Simulation summary

Task: estimate the revPBE result for CdSnSSe (Pmm2).
Answer: harmonic mean of the directional hole effective masses 0.744 m0

Q: What does PBE give for zinc blende carborundum (under +4.5% shear between [001] and [110]) (remark: without LO-TO splitting)?
A: The highest phonon wavenumber at q = 0 (without LO–TO splitting) is 801 cm^-1.
When unstrained SiC (3C (zinc blende), F-43m) is measured, the highest zone-centre phonon is 797.5 cm⁻¹ (292 K, FTIR reflectance).

Q: What does LDA give for Mg2HgS2Se (Cm)?
A: The heat of formation is -1.02 eV/atom.

Task: estimate the LDA result for HfGeO4 (I-4m2).
Answer: electron effective mass m* 0.52 m0

Q: What does PBEsol give for ordered Ba0.5Sr0.5TiO3 (Imm2) (under uniaxial strain of -1.2% in the [100] direction)?
A: The unit cell dimension a is 5.522 Å, the cell parameter along the b axis is 7.885 Å, the length of lattice vector c is 5.606 Å, the calculated density is 5.669 g/cm3, the average nearest-neighbor distance is 2.071 Å and the shortest Ti nearest-neighbour distance is 1.886 Å.

Task: estimate the HSE06 result for a sheet of MoSnS4 (remark: doubtful: this k-mesh is coarse for a metal).
Answer: workfunction 6.09 eV

Q: What does PBEsol give for monoclinic caustic soda (biaxial ε∥ = +2.25%, (010) plane) (remark: doubtful)?
A: The length of lattice vector c is 5.782 Å.

Q: What does PBEsol give for B20 manganese silicide (biaxially strained by +1% in the (001) plane, cell otherwise fixed)?
A: The net spin moment is 0.48 μB/atom.
As measured, unstrained MnSi (cubic B20, P213) has a saturation moment per atom of 0.2 μB (single crystal, SQUID magnetometry).

Q: What does PET-OMat-S (machine-learned potential) give for Al4P3As (Amm2) (remark: without LO-TO splitting)?
A: The highest phonon wavenumber at q = 0 (without LO–TO splitting) is 418 cm^-1.

Task: estimate the PBE result for ordered ZnSn0.5Ge0.5O3 (R3) (biaxial ε∥ = +0.75%, (0001) plane).
Answer: E_strain 1.367 meV/atom and mean biaxial stress (tension positive) 2.740 GPa

Task: estimate the vdW-DF-C09 result for nickelous bromide (NiBr2) (R-3m) (biaxially strained by +2.4% in the (0001) plane, cell otherwise fixed) (remark: without LO-TO splitting).
Answer: highest phonon wavenumber at q = 0 (without LO–TO splitting) 206 cm^-1

Q: What does PET-OMat-S (machine-learned potential) give for ScGaAl2N4 (P3m1)?
A: The Voigt–Reuss–Hill shear modulus is 77.81 GPa, the Young's modulus E in the Hill approximation is 201.6 GPa, the elastic tensor component C11 is 295.3 GPa, the elastic tensor component C12 is 114.1 GPa, the elastic tensor component C13 is 91.24 GPa and the elastic tensor component C33 is 292.4 GPa.